Simulation summary

hexagonal Fe₃GaTe₂ (iron gallium telluride) (P6₃/mmc); DFT-r2SCAN (remark: the magnetic order is undecided); net moment: 1.22 μB/atom; vs measured: saturation moment per atom = 0.8403 μB (single crystal, 3 K, vibrating sample magnetometry)